| Crystal | Space group | System | experimental value | Theory | Remark | Result |
|---|---|---|---|---|---|---|
| PdSe6Cl2 | P21/c | neutral Cl-on-Pd antisite, 36-atom cell | - | PBE0-1/3 | doubtful | calculated width of the largest electronic gap close to EF 1.562 eV |
| chalcopyrite AgGaS2 | - | platinum on the silver site (Pt_Ag), 25% Pt doping | undoped AgGaS2 (chalcopyrite, I-42d): band gap = 2.63 eV (direct) | mBJ | - | calculated width of the largest electronic gap close to EF 0.568 eV; calculated energy gap between occupied and unoccupied states 0.568 eV |
| tetragonal SrTiO3 | - | lutetium on the strontium site (Lu_Sr), substituted fraction x = 1/8 | undoped SrTiO3 (perovskite, I4/mcm): band gap = 3.22 eV (single crystal, 8 K, photoluminescence) | PBEsol0 | - | calculated width of the largest electronic gap close to EF 3.659 eV; calculated energy gap between occupied and unoccupied states 0.000 eV |
| α-MnMoO4 | - | cobalt on the manganese site (Co_Mn) (site 2 of 2), substituted fraction x = 1/4 | - | HSE06 hybrid DFT | not the ground state | calculated width of the largest electronic gap close to EF 2.882 eV; calculated energy gap between occupied and unoccupied states 2.882 eV; total magnetization of the cell 18 μB; largest atomic spin magnetic moment 4.547 μB |
| tetragonal SnSe | I4/m, no. 87 | bismuth on the tin site (Bi_Sn), substituted fraction x = 1/12 | undoped SnSe (Pnma): band gap = 0.9 eV (indirect) | DFT-LDA | - | calculated width of the largest electronic gap close to EF 0.821 eV; calculated energy gap between occupied and unoccupied states 0.000 eV |
| Mg2STe | R3m | neutral Cu interstitial, 64-atom cell | - | DFT-LDA | - | calculated width of the largest electronic gap close to EF 1.390 eV; calculated energy gap between occupied and unoccupied states 0.000 eV |
| Cd6S5Se | Cm | - | - | DFT-LDA | - | calculated width of the largest electronic gap close to EF 0.731 eV; calculated energy gap between occupied and unoccupied states 0.731 eV |
| tetragonal Cs2InF5 | P4/mmm, no. 123 | neutral fluorine-site vacancy (V_F) (5-fold site), 32-site supercell | - | HSE06 hybrid DFT | - | calculated width of the largest electronic gap close to EF 4.298 eV; calculated energy gap between occupied and unoccupied states 1.775 eV; total magnetization of the cell 1 μB; largest atomic spin magnetic moment 0.141 μB |
| HfSnO4 | Cmmm | neutral O interstitial, 48-atom cell | - | HSEsol+SOC | - | calculated width of the largest electronic gap close to EF 4.216 eV; calculated energy gap between occupied and unoccupied states 4.216 eV |
| tetragonal KFeO2 | I-42d, no. 122 | cobalt on the iron site (Co_Fe), substituted fraction x = 1/8 | - | evGW@r2SCAN | - | calculated width of the largest electronic gap close to EF 3.557 eV; calculated energy gap between occupied and unoccupied states 3.557 eV |
| rhombohedral ScAsO3 | R3m, no. 160 | germanium on the arsenic site (Ge_As), substituted fraction x = 1/7 | - | DSH | doubtful | calculated width of the largest electronic gap close to EF 3.534 eV |
| monoclinic ordered Ga0.375Al0.625P0.125As0.875 | Pm, no. 6 | - | - | HSE06 hybrid DFT | - | calculated width of the largest electronic gap close to EF 1.977 eV; calculated energy gap between occupied and unoccupied states 1.977 eV |